- anatase (titania), biaxially strained by +1% in the (001) plane: r2SCAN cell volume per atom 11.5 Å3/atom [expt.: unstrained TiO2 (I41/amd): volume = 12.01 Å³/atom (diffraction)]
- fcc metallic lead, P = 2 GPa: PET-OMAD-S (machine-learned potential) bulk modulus K 49 GPa [expt.: Pb (fcc, Fm-3m) at ambient pressure: bulk modulus = 46 GPa]